Simulation summary

Crystal & Symmetry & Case & expt. & Functional & Remark & Highest optical phonon frequency at Γ [cm-1] \\
\hline
Sr3AsBr3 & Pm-3m & on the lattice of Sr3SbBr3 & - & r2SCAN meta-GGA & without LO-TO splitting & 125 \\
rhombohedral CdAlBiS & R3m & - & - & MACE-MPA-0+D3(BJ) (machine-learned potential) & without LO-TO splitting & 399 \\
hexagonal Cs$_2$AgAuTe$_2$ & P$\bar{6}$m2 & - & - & DFT (PBEsol) & without LO-TO splitting & 146 \\
B2NAs & P-4m2 & - & - & DFT (PBEsol) & without LO-TO splitting & 835 \\
monoclinic BiSbTe$_3$ & P2/m & P = 1 GPa & BiSbTe3 (alloy, R-3m) at ambient pressure: highest zone-centre phonon = 155.5 cm⁻¹ (Raman) & r2SCAN+D3(BJ) & without LO-TO splitting & 164 \\
cubic HfV$_2$O$_7$ & Pa$\bar{3}$ & - & - & DFT (PBEsol) & without LO-TO splitting & 1039 \\
rocksalt YN & - & +1.2% [001]/[110] shear strain & - & HSE06 hybrid DFT & without LO-TO splitting & 206 \\
epsilon-In$_2$S$_3$ & - & +1% (10$\bar{1}$0) biaxial strain & unstrained In2S3 (beta, I41/amd): highest zone-centre phonon = 368 cm⁻¹ (300 K, Raman) & WC & without LO-TO splitting & 332 \\
rhombohedral InGa$_2$Se$_2$ & R3m & - & - & DFT-LDA & without LO-TO splitting & 168 \\
ScAgSe2 & P2/m & - & - & DFT (PBEsol) & without LO-TO splitting & 266 \\
orthorhombic CaAg & Cmcm & in the YAg lattice & - & HSE06 hybrid DFT & without LO-TO splitting & 201 \\
tetragonal InAl$_4$Sb$_3$As$_2$ & I$\bar{4}$m2 & - & - & PET-OMAD-S (machine-learned potential) & without LO-TO splitting & 341 \\
monoclinic CsH$_2$N & Cm & -1% (100) biaxial strain & - & r2SCAN meta-GGA & without LO-TO splitting & 3436 \\
tetragonal ZrNi$_2$Si$_2$ & I4/mmm & -1.5% (110) biaxial strain & - & GAM & without LO-TO splitting & 593 \\
trigonal CaSn$_2$Te$_3$ & P$\bar{3}$m1 & - & - & DFT-LDA & without LO-TO splitting & 190 \\
trigonal Hf$_3$MnP$_4$ & P3m1 & - & - & DFT (PBEsol) & without LO-TO splitting & 435 \\
orthorhombic Ti$_2$Rh$_2$Co$_3$Ni & Fmmm & +1.2% [001] uniaxial strain & - & PET-MAD-S 1.6 (machine-learned potential) & without LO-TO splitting & 292 \\
hexagonal SrAu$_5$ & P6/mmm & - & - & DFT-LDA & without LO-TO splitting & 211 \\
orthorhombic SrInAgSe$_3$ & Cmcm & - & - & r2SCAN meta-GGA & without LO-TO splitting & 184 \\
hexagonal Co$_3$Si & P6$_3$/mmc & -2.4% [0001] uniaxial strain & - & r2SCAN meta-GGA & without LO-TO splitting & 408 \\
hcp Cd & P6$_3$/mmc & -0.75% [11$\bar{2}$0] uniaxial strain & - & DFT (PBEsol) & without LO-TO splitting & 116 \\
orthorhombic Cd$_2$HgSTe$_2$ & Imm2 & - & - & Stillinger-Weber (force field) & without LO-TO splitting & 343 \\
SnTiGe2Te2 & P4mm & -1.2% uniaxial strain along [001] & - & HSE06 hybrid DFT & without LO-TO splitting & 232 \\
orthorhombic Li$_2$BaGeSe$_2$S$_2$ & Fmm2 & in the Li$_2$PbGeSe$_2$S$_2$ lattice & - & r2SCAN meta-GGA & without LO-TO splitting & 405 \\